antifluorite potassium sulfide / r2SCAN+rVV10 / V/N: 33.2 Å³/atom; vs experiment: volume = 33.65 Å³/atom (diffraction)
potassium rhodium thallium hydride (KRhTlH7) (Cm) / r2SCAN meta-GGA / V/N: 14.4 Å³/atom